Computed values

Q: What does PET-MAD-S 1.6 (machine-learned potential) give for ordered Cd0.4Zn0.6O (No. 8)?
A: The cell volume per atom is 13.3 Å^3/atom.

Q: What does r2SCAN+rVV10 give for Lu2Si2O7 (No. 12) (at 12 GPa)?
A: The cell volume per atom is 11.6 Å^3/atom.
Experimentally, Lu2Si2O7 (C2/m) at ambient pressure has a volume of 12.51 Å³/atom (293 K, diffraction).

Q: What does r2SCAN+rVV10 give for PbSnSSe (No. 10) (-1.5% uniaxial strain along [100])?
A: The cell volume per atom is 26.4 Å^3/atom.

Task: estimate the r2SCAN+rVV10 result for CuNi2InSb (No. 156).
Answer: cell volume per atom 15.6 Å^3/atom

Q: What does PBEsol give for Ta2Pd (No. 129)?
A: The cell volume per atom is 16.6 Å^3/atom.

Q: What does PBEsol give for SrSeO4 (No. 141)?
A: The cell volume per atom is 15.4 Å^3/atom.
When SrSeO4 (P21/c) is measured, the volume is 14.52 Å³/atom (diffraction).

Task: estimate the r2SCAN result for ordered PbZnSe1.5Te0.5 (No. 6).
Answer: cell volume per atom 28.9 Å^3/atom

Q: What does PET-OMAD-S (machine-learned potential) give for BaLaIr2Ge2 (No. 99)?
A: The cell volume per atom is 24.4 Å^3/atom.

Task: estimate the r2SCAN+SOC result for V (No. 223).
Answer: cell volume per atom 13.5 Å^3/atom
In experiments on V (Im-3m), the volume is 13.78 Å³/atom (diffraction).

Task: estimate the mBEEF result for TaCoNi (No. 74).
Answer: cell volume per atom 12.2 Å^3/atom

Task: estimate the r2SCAN+rVV10 result for Zr6AlGa2N3 (No. 12).
Answer: cell volume per atom 16.1 Å^3/atom

Q: What does PBEsol give for MgZn3O4 (P3m1)?
A: The cell volume per atom is 11.8 Å^3/atom.

Task: estimate the SevenNet-l3i5 (machine-learned potential) result for α-TeO2 (-1% biaxial strain in the (110) plane).
Answer: cell volume per atom 15.4 Å^3/atom
As measured, unstrained TeO2 (P41212) has a volume of 14.66 Å³/atom (diffraction).

Task: estimate the r2SCAN result for NiCu5 (C2/m).
Answer: cell volume per atom 11.2 Å^3/atom

Task: estimate the r2SCAN result for Sr2Zn2BiSbF2 (P4mm).
Answer: cell volume per atom 22.3 Å^3/atom

Task: estimate the HSE06 result for BeZnGe2As4 (I-42m).
Answer: cell volume per atom 21.1 Å^3/atom

Task: estimate the BEEF-vdW result for TiNbN (P4/nmm).
Answer: cell volume per atom 12.9 Å^3/atom

Task: estimate the r2SCAN result for pyrite-type SiN2 (+2% uniaxial strain along [111]).
Answer: cell volume per atom 7.4 Å^3/atom

Task: estimate the r2SCAN result for ordered Cs0.5Rb0.5HTe (No. 6).
Answer: cell volume per atom 37.9 Å^3/atom

Task: estimate the MACE-MPA-0 (machine-learned potential) result for W3Ta (No. 223).
Answer: cell volume per atom 16.7 Å^3/atom

Task: estimate the r2SCAN+D3(BJ) result for TaMoS3Te (No. 156).
Answer: cell volume per atom 20.3 Å^3/atom

Q: What does r2SCAN+rVV10 give for rutile PbO2 (-0.75% uniaxial strain along [100]) (remark: doubtful: the cells may differ in a second way, such as a distortion that only some of them made, so their differences needn't come from the stated change)?
A: The cell volume per atom is 14.1 Å^3/atom.
In experiments on unstrained PbO2 (P42/mnm), the volume is 13.88 Å³/atom (diffraction).

Q: What does HSE06 give for Ge3Si5 (R3m) (+0.8% uniaxial strain along [0001])?
A: The cell volume per atom is 21.2 Å^3/atom.

Q: What does r2SCAN+D3(BJ) give for PoTe3Cl4 (Cm)?
A: The cell volume per atom is 29.8 Å^3/atom.